Formula; Symmetry; Case; Theory; Remark; Result; lab value
Y2PtBiSb; P-6m2; -; r²SCAN+D4; -; V/N 27 Å³ per atom; -
CoFe3V2O10; No. 14; -; HSE06; -; average altermagnetic spin splitting (HSE06) 0.002 eV; -
K2VO(SeO4)2; P212121; -; r²SCAN+U+rVV10; -; bulk modulus K 43 GPa; -
Gd2MoO5; No. 12; -; r2SCAN; -; V/N 14 Å³ per atom; -
AgCuFeCrO4; No. 25; -; r²SCAN+U; -; formation energy per atom -1.4 eV/atom; -
Mg2SbI; I-42d; (102) surface; r²SCAN+rVV10; -; surface energy γ 0.5 J/m2; -
Co6Ir2B; No. 84; -; r2SCAN; -; formation energy per atom 0.0 eV/atom; -
Co3Ga2; No. 139; double counting: fixed, bands: pbesol, kelvin: 600; PBEsol+DMFT at 600 K with a fixed double counting, paramagnetic; -; "paramagnetic DMFT band gap 0.0 eV; DMFT mass enhancement 2.47; Sommerfeld parameter γ per f.u. in dynamical mean-field theory (DMFT) 54.5 mJ/(mol K²); largest long-lived local moment along one axis in paramagnetic DMFT 0.78 Bohr magnetons; maximum root-mean-square z component of the instantaneous local moment in DMFT 1.56 Bohr magnetons"; -
YZrFe3Al; No. 186; -; r2SCAN; -; magnetic moment per atom 0.0 μB per atom; -
wolframite-type ScNbO4; -; -; HSE06; -; "calculated direct gap Eg^dir 5.17 eV; bandgap calculated with spin–orbit coupling (SOC) 5.13 eV"; optical gap 4.8 eV (from a fit with excitons, not a Tauc plot, at room temperature, by diffuse reflectance, on a powder), band gap 4.8 eV (monoclinic wolframite-type, powder, UV-vis diffuse reflectance)
Ca2SnI3; No. 156; -; r²SCAN+rVV10; -; magnetic moment per atom 0.0 μB per atom; -
Mo2OBr2; No. 12; -; r²SCAN+U+rVV10; -; "shear modulus 24 GPa; Young's modulus E 57 GPa"; -
Y3O3TeCl; R3m; -; diffusion Monte Carlo on cohesion (with LDA's fixed nodes, against r²SCAN+rVV10); -; DMC correction to E_coh -0.02 eV/atom; -
BiCu(CO3)2; P21/c; -; r²SCAN+rVV10; -; "mass density 5.35 g/cm^3; signed distance to the hull of all other phases (positive above) 54 meV per atom; cohesive energy 5.19 eV/atom"; -
CdBiAs; No. 24; -; r²SCAN+rVV10; -; formation energy per atom 0.0 eV/atom; -
BaMn4F11; No. 4; -; r2SCAN; -; bulk modulus K 64 GPa; -
Bi3FeO6; No. 36; (110) facet; r²SCAN+U; -; surface energy γ 0.3 J/m2; -
CaFeSn(PO4)3; No. 161; (01-12) facet; r²SCAN+U; may be polar; surface energy γ 1.0 J/m2; -
perovskite RbMnF3; -; -; r²SCAN+U; -; "maximum local moment m_max 4.26 Bohr magnetons; magnetization 0.00 T; energy change from FM to the most stable non-FM ordering -29 meV per magnetic atom"; -
Ti3Mn5Al; No. 40; -; r2SCAN; -; V/N 15 Å³ per atom; -
ScPtGa; No. 62; (201) facet; r2SCAN; -; surface energy γ 1.5 J/m2; -
LaY2H6; No. 189; -; derived from the RPA on formation and cohesion (on r²SCAN's orbitals); -; E_form(RPA) normalised by the number of H atoms -0.70 eV; -
CaPdN; P42/mmc; -; r2SCAN; -; V/N 17 Å³ per atom; -
Rh2SbTe6; No. 148; -; r²SCAN+rVV10; -; "mass density 7.69 g/cm^3; signed distance to the hull of all other phases (positive above) 21 meV per atom; cohesive energy 3.62 eV/atom; DOS at EF 0.28 per eV per atom"; -